Compound & Space group & Case & experimental value & Functional & Remark & Volume per atom [A^3/atom] \\
\hline
Sn2GeSi9 & P3m1, no. 156 & +1.2% strain applied along the [0001] axis & - & hybrid DFT (HSE06) & - & 22.6 \\
Ba2HfS4 & I4/mmm, no. 139 & - & - & DFT (PBEsol) & - & 26.6 \\
ordered Cs0.5RbNa1.5P & R-3m, no. 166 & - & - & DFT (r2SCAN) & - & 36.3 \\
ordered ZnSe0.125Te0.875 & P3m1, no. 156 & (10-10) in-plane biaxial strain of -2% & - & DFT (r2SCAN) & - & 27.2 \\
Sc2PN & R-3m, no. 166 & - & - & DFT (PBEsol) & - & 14.3 \\
ordered CuGa0.5Al0.5Se2 & I-42m, no. 121 & - & - & DFT (r2SCAN) & - & 21.7 \\
CSe & Pnma, no. 62 & under an applied pressure of 0.5 GPa & - & vdW-DF2 & - & 29.0 \\
WPtRu & P4/nmm, no. 129 & - & - & DFT (r2SCAN) & - & 14.9 \\
Ca4NPTe & Cmcm, no. 63 & - & - & DFT (PBEsol) & - & 23.5 \\
Mg2SiO4 & Cmc21 & - & Mg2SiO4 (Pnma): volume = 10.34 Å³/atom (diffraction) & rigid-ion Morse (force field) & - & 9.1 \\
TiPd2 & I4/mmm, no. 139 & -3% strain applied along the [001] axis & - & PET-MAD-S 1.6 (machine-learned potential) & - & 15.1 \\
lithium oxide & P42/mnm, no. 136 & -1.5% strain applied along the [100] axis & unstrained Li2O (Fm-3m): volume = 8.18 Å³/atom (diffraction) & rigid-ion Morse (force field) & - & 10.0 \\
Mg2Pd3As & R-3m, no. 166 & - & - & MS-PBEl & - & 16.5 \\
Ti3S3Se2Te & R3, no. 146 & - & - & r2SCAN+D3(BJ) & - & 21.5 \\
Si4CGe3 & Amm2, no. 38 & under an applied pressure of 6 GPa & - & SevenNet-0 (machine-learned potential) & doubtful: it relaxed to a cell whose proportions differ from the given one's by over 8% & 17.4 \\
NaBe4As3 & P4/mmm, no. 123 & - & - & PET-MAD-S 1.6 (machine-learned potential) & - & 16.4 \\
CaCdH2O2F2 & Pm, no. 6 & - & - & r2SCAN+D3(BJ) & - & 11.7 \\
magnesium oxide & - & +1% strain applied along the [001] axis & unstrained MgO (Fm-3m): volume = 9.34 Å³/atom (diffraction) & optPBE-vdW & - & 9.6 \\
silver aluminium sulfide & P3m1, no. 156 & (11-20) in-plane biaxial strain of -1.6% & unstrained AgAlS2 (P3m1): volume = 18.14 Å³/atom (diffraction) & WC & - & 17.8 \\
Ba2SeTe & R3m & - & - & DFT (PBEsol) & - & 38.5 \\
vacancy-ordered double perovskite cesium tellurium chloride & Fm-3m, no. 225 & - & volume = 31.69 Å³/atom (diffraction) & DFT (r2SCAN) & - & 32.6 \\
Y4Te3S4 & C2/m & - & - & TM & - & 27.2 \\
Hf2Ir & I4/mcm, no. 140 & - & - & AM05 & - & 19.2 \\
In2Ga4As3Sb3 & P3m1, no. 156 & - & - & r2SCANh & - & 27.4 \\